First-principles data

MgCu2GeSe4 (space group I-42m, no. 121) by DFT (r2SCAN) => density 4.955 g/cm³, mean distance to the nearest neighbour 2.428 Å, lattice constant a 5.720 Å, lattice constant c 11.06 Å, mean distance from the Mg site to its 4 nearest neighbours 2.590 Å
ordered CdGe0.5Si0.5As2 (space group I-4, no. 82), under an applied pressure of 1.5 GPa by SG4 (remark: without LO-TO splitting) => highest zone-center phonon 388 cm⁻¹
KRbCsSb (space group F-43m, no. 216) by HLE17 => calculated smallest direct gap 1.707 eV
CuTiHf (space group P4/mmm, no. 123) by HSE12+SOC (remark: doubtful: the average over energy may be far from the value at the Fermi level itself, and can even change the other way) => density of states within about 0.2 eV of the Fermi level 0.304 states/eV per atom
cadmium diphosphide (space group Pna2_1, no. 33) by DFT (PBEsol) => shear modulus (Hill average) 29.50 GPa, Young's modulus (Hill average) 76.64 GPa, Poisson's ratio (Hill average) 0.299, longitudinal speed of sound in a polycrystal 4.937 km/s, transverse speed of sound in a polycrystal 2.644 km/s
MgSrBr2 (space group R-3m, no. 166) by DFT-LDA (remark: without LO-TO splitting) => highest zone-center phonon 194 cm⁻¹
Au5Pt (space group C2/m, no. 12), under an applied pressure of 4 GPa by DFT (PBEsol) => density of states within about 0.2 eV of the Fermi level 0.352 states/eV per atom
CuAu-I ordered InGaAs2 (space group P-4m2) by DFT (r2SCAN) => lowest optical phonon at the zone centre (negative if imaginary) 70.79 cm⁻¹, mean lattice thermal conductivity at 300 K 21.34 W/(m K), lattice thermal conductivity across the c axis at 300 K 22.31 W/(m K), lattice thermal conductivity along the c axis at 300 K 19.39 W/(m K), mean lattice thermal conductivity at 300 K with a single isotope of each element 21.46 W/(m K); vs experiment: In0.5Ga0.5As (alloy, F-43m): thermal conductivity 0.05 W/(cm K) (polycrystal, lattice part, minimum of the alloy series)
BiTlMgCl6 (space group P312, no. 149), (11-20) in-plane biaxial strain of +1.2% by N12 => calculated smallest direct gap 3.725 eV
ZnPd2Ta (space group P4/mmm, no. 123) by OFR2 => density of states within about 0.2 eV of the Fermi level 0.473 states/eV per atom
CuCeGe (space group P6_3/mmc, no. 194), (0001) in-plane biaxial strain of +1.6% by hybrid DFT (HSE06) => density of states within about 0.2 eV of the Fermi level 0.119 states/eV per atom, spin polarisation near the Fermi level 41.11 %, largest spin moment on one atom 1.002 μB, energy relative to the unstrained cell 6.333 meV/atom, mean in-plane stress, positive in tension 2.837 GPa; vs experiment: unstrained CuCeGe (P63/mmc): ordered moment 1.11 μB (for Ce, 1.5 K, neutron powder diffraction)
Cu5Mg (space group P-62m, no. 189) by DFT (r2SCAN) => density of states within about 0.2 eV of the Fermi level 0.287 states/eV per atom, Drude plasma energy (mean over directions) 8.101 eV, Drude plasma energy (in the basal plane) 7.589 eV, Drude plasma energy (along c) 9.038 eV, resistivity times mean free path, ρλ (mean over directions) 8.017 10⁻¹⁶ Ω m², resistivity times mean free path, ρλ (in the basal plane) 8.917 10⁻¹⁶ Ω m²
NbScSrBaO6 (space group Cm, no. 8) by DFT (r2SCAN) => lowest optical phonon at the zone centre (negative if imaginary) 10.20 cm⁻¹, mean electronic relative permittivity 4.633, long-wavelength refractive index (mean over directions) 2.153
ZnAgMgSr (space group R3m, no. 160) by hybrid DFT (HSE06) => lowest optical phonon at the zone centre (negative if imaginary) 72.95 cm⁻¹
ordered Mg0.75Zn0.25Ge2 (space group R-3m, no. 166) by DFT (PBEsol) => volume 20 Å³ per atom
Al4PAs3 (space group Amm2), at 4 GPa by LAK => calculated band gap 2.0 eV
La2OSe2 (space group Ibam, no. 72) by DD-PBE0+SOC => calculated band gap 1.5 eV
In2MgSeS3 (space group P1, no. 1), +3.6% strain applied along the [100] axis by r²SCAN+D4 => static dielectric constant 8
AgCuZnSiSe4 (space group I-4) by DFT-LDA => formation energy -0.3 eV per atom
NiMg (space group P4/mmm, no. 123) by SCAN => volume 13 Å³ per atom
WMgS4 (space group P2/c, no. 13), (100) in-plane biaxial strain of -3% by DFT (PBEsol) => volume 20 Å³ per atom
Ge5Si2C (space group Cmm2, no. 35) by DFT (PBEsol) => lowest optical phonon at the zone centre (negative if imaginary) 81.78 cm⁻¹
ordered Mg0.75Cd0.25S (space group P-43m, no. 215), -2.25% strain applied along the [001] axis by GLLB-SC => calculated band gap 4.8 eV
Hf2ScMgN (space group P4/mmm, no. 123) by DFT (r2SCAN) => formation energy -0.8 eV per atom